DFT results

compound  symmetry  method  mean atomic volume [A^3/atom]  expt.
Bi₂HgIrO₈  Cmmm  r2SCAN  13.8  -
AgBiCl₄  C2/c  r2SCAN+rVV10  28.3  -
C₁₂H₁₈BBrN₃P  P1̄  r2SCAN+rVV10  10.0  -
NaCa₄F₁₀  C2/m  r2SCAN  13.3  -
ZnIn₂Sn  P4/mmm  r2SCAN  23.8  -
Ra₂HgF₆  Immm  r2SCAN  19.0  -
MnSb₂S₄  C2/m  r2SCAN+rVV10  25.3  MnSb2S4 (Pnma): volume = 22.45 Å³/atom (diffraction)
Ni3Sn  Fm-3m  r2SCAN  12.6  volume = 13.37 Å³/atom (diffraction)
K₂PmSmS₄  P2/m  r2SCAN+rVV10  26.8  -
Rb₂Co₂O₃  Pnma  r2SCAN+U  20.4  volume = 20.31 Å³/atom (diffraction)
NaCuPtO₄  C2/m  r2SCAN+U  12.1  -
La₃Au₂Zn₂Ge₄  Immm  r2SCAN  22.1  -
Tl2PaI2Cl4  C2/m  r2SCAN+rVV10  36.2  -
K₃GaS₃  P2₁/c  r2SCAN+rVV10  27.1  -
TeSe₂  P1  r2SCAN+rVV10  30.5  -
C₂₈H₂₀CuN₆O₈S₂  P1̄  r2SCAN+rVV10  10.7  -